crystal & symmetry & case & method & remark & result & experimental value \\
\hline
Te$_{3}$SeO$_{8}$ & C2, No. 5 & external pressure of 4 GPa & HSE06 & - & atomic volume 13.7 Å³/atom & Te3SeO8 (P-1) at ambient pressure: volume 14.64 Å³/atom (diffraction) \\
Rh$_{2}$InSn$_{3}$ & Fmm2, No. 42 & - & PBEsol & - & longitudinal sound speed in the polycrystalline material 4.535 km/s; polycrystalline transverse sound velocity 2.399 km/s; Debye temperature from elastic constants 297.6 K & - \\
Rh$_{3}$CoGa$_{2}$ & P2/m, No. 10 & - & HSE06 & - & near-Fermi-level density of states (DOS, window half-width ≈ 0.2 eV) 0.164 states/eV per atom; spin polarization near the Fermi level -24.50 %; max. atomic spin moment m$_{s}$ 2.508 μB & - \\
Mg$_{3}$Y$_{2}$Mn & P4/mmm, No. 123 & - & r²SCAN & doubtful: it relaxed to a cell whose proportions differ from the given one's by over 8% & ΔH$_{f}$ -0.02 eV/atom & - \\
BaSrAuBi & F$\bar{4}$3m, No. 216 & - & HSE06 & - & theoretical bandgap energy 0.74 eV & - \\
RbKO & F$\bar{4}$3m, No. 216 & - & LDA & - & theoretical minimum direct band gap 2.525 eV & - \\
Ag2In & Cmcm & -1.5% biaxial strain in the (001) plane & HSE06 & without LO-TO splitting & maximum zone-center phonon frequency (no LO-TO splitting) 151 cm⁻¹ & - \\
γ-CuTi-type TiAg & - & +1.2% shear deformation between [100] and [001] & HSE06 & - & theoretical bandgap energy 0.00 eV & - \\